Formula, Space group, System, Method, Remark, Result, measured
Mo(110) (clean) vs. a-SiO2 (4.1 OH nm⁻²), -, "initial uptake of MoOCl4 with no inhibitor, p_precursor = 10 Pa", transition-state theory on r2SCAN+rVV10 (no better than guessing on published processes), "this method missed its lab check on sticking probabilities; first steps on ideal surfaces, not a film's selectivity; one patch of a glass that a learned potential made; the slab has a lower form; this approach missed its lab check on selectivity; uptake on Mo(110) may be too high", log10 of the relative uptake rate on Mo(110) versus SiO2 at 250 °C 1.2; log10 of the relative uptake rate on Mo(110) versus SiO2 at 400 °C 1.8; log10 of the relative uptake rate on Mo(110) versus SiO2 at 550 °C 2.3, -
bixbyite In2O3, -, "Be replacing In (Be_In), on In bonded to 6 O at 2.19 Å on average, magnetization 1 μB per cell at charge 0 and 0 μB per cell at charge -1", HSE06 hybrid DFT, the same atoms are lower as another defect, (1-/0) charge transition level above the VBM 1.14 eV; (1-/0) charge transition level below the CBM 1.46 eV, -
NiSi, #62, "free-standing wire, 0.42 nm across and running along [100],, Ni3Si3 per period, 6 atoms in total", r2SCAN meta-GGA, partly reconstructed from the ideal cut, calculated band gap 0.26 eV, "undoped NiSi (Pnma): band gap = 0 eV (a metal, no gap)"
HF attack on a GeH2(SiH3)-SiH3 cluster representing SiGe with Ge–Si bond rupture in aqueous medium, -, "3 additional explicit water molecules, 1 M etchant, direct pathway without adduct formation", LC-ωPBE-D3(BJ)/SMD//B3LYP-D4, this method missed its lab check, "G(reactant complex) − G(separated reactants) at 25 °C 28.7 kJ/mol; Gibbs energy of the transition state relative to the separated reactants (Ge-F forms, Ge-O forms, Ge-Si breaks and H transfer, 25 °C) 180.8 kJ/mol; ΔG of the product complex vs. separated reactants (25 °C) 26.2 kJ/mol", -
gas-phase dissociative electron attachment e⁻ + Cu(vtms) → Cu⁻ + SiMe3(vinyl), -, vtms: vinyltrimethylsilane, PBE0-D3(BJ)//ωB97X-D3(BJ), not checked against measurements, thermochemical threshold at 0 K -0.69 eV, -
isolated Ru atom on free-standing monolayer h-BN with a tetravacancy (one N and its 3 neighbours removed) whose 6 rim sites are occupied by O, -, -, RPBE on r2SCAN+rVV10 geometries, the same calculation in r2SCAN+rVV10 missed its lab check; the top is a crossing of two electronic states, "ΔE_TS for atom permeation, referenced to the gas-phase atom 0.87 eV; transition-state energy for passing through the sheet, relative to an adatom on the pristine sheet 1.22 eV", -
free-standing 2H-WSe2 monolayer with F replacing one Se atom and a neighbouring Se atom missing from the same plane, -, -, r2SCAN+rVV10+SOC, such values missed their lab check, (2-/1-) charge transition level above the VBM 1.96 eV; (2-/1-) charge transition level below the CBM -0.54 eV; (-1/-2) charge transition level relative to the vacuum level -3.13 eV, -
non-crystalline Ga-Zn oxide of metal composition Ga:Zn = 1:1, -, "O atom (neighbours Ga at 1.84 Å (which has 3 O), Ga at 1.84 Å (4 O), Zn at 1.98 Å (4 O); 2.98 Å from the defect) at an O vacancy (charge +1; the missing O was bonded to 1 Ga and 2 Zn; nearest metals Ga at 1.7 Å, Zn at 2.0 Å, Zn at 2.1 Å, Zn at 2.9 Å and Zn at 3.8 Å)", LAK on r2SCAN geometries, not checked against measurements; a learned potential made the glass; this form is never the stable one in HSE06, ¹⁷O isotropic hfcc -55.4 MHz; smallest-magnitude principal component of the oxygen-17 hyperfine interaction -44.1 MHz; intermediate-magnitude principal component of the oxygen-17 hyperfine interaction -44.4 MHz; largest-magnitude principal value of the ¹⁷O hyperfine tensor -77.5 MHz, -
"fluorinated wurtzite ZnO(10-10), with 11.9 F per nm²", -, "band of the antisymmetric Zn-F stretch of F bonded to three Zn (mixed with the skeletal bend at Zn bonded to four F and O; skeletal bend at Zn bonded to two F and two O; 12 modes per cell), 1.3 nm² surface cell", DFT (PBEsol), "not checked against measurements; less sure, as it couples to atoms that were held", IR intensity per cell from the dynamic dipole normal to the surface 20 km/mol, -
gaseous AlMe2(NEt2)⁺, -, "doublet, cation of: (diethylamido)dimethylaluminium", ωB97X-D3(BJ), -, zero point energy (ZPE) 5.705 eV, -
W vacancy in a stack of monoclinic HfO2(010) between W(110) electrodes with 5.6 more O per nm², -, "at interface 1 in the electrode's terminating plane, bound to 1 O + 10 W, defect density 9.4×10¹³ per cm²", HSE06 hybrid DFT, one site in one model; only its sign was checked against measurements, electron injection barrier shift (positive = EWF increase) -0.13 eV, -
α-quartz SiO2, #154, "complex of a Cu interstitial defect and B replacing Si (Cu_i–B_Si), most favourable atomic arrangement for each defect charge", DD-r2SCAN, not checked against measurements, "minimum principal component of the elastic dipole tensor for q = 0 (positive = expansive) -3.9 eV; intermediate principal elastic dipole component, charge 0 (sign convention: positive = expansive) -2.3 eV; highest principal component of the elastic dipole tensor, P_max (charge state 0, positive for expansion of the host) 1.9 eV", -